First-principles data

According to PET-OMAD-S (machine-learned potential), Mo4Ag (space group P-1) has a V/N of 16 Å³ per atom.

At the DFT-r2SCAN level, AlB4Sb5 (space group R3m) shows a V/N of 20 Å³ per atom.

According to DFT-r2SCAN, NbOsSb (space group F-43m) has a V/N of 20 Å³ per atom.

At the r2SCAN-L level, ordered Pd2Ge0.5Si0.5 (space group P4/mmm) shows a V/N of 16 Å³ per atom.

At the DFT-r2SCAN level, HfTiMnRu (space group P4mm) shows a V/N of 15 Å³ per atom.

According to Stillinger-Weber (force field), ordered HgS0.75Se0.25 (space group Cm) has a V/N of 26 Å³ per atom.

At the BLYP level, PtGe (platinum monogermanide) (space group P4/nmm) shows a V/N of 18 Å³ per atom. Measurements on PtGe (Pnma) find a volume of 16.14 Å³/atom (diffraction).

At the DFT-PBEsol level, CoCuNi2 (space group P2/m) shows a V/N of 11 Å³ per atom.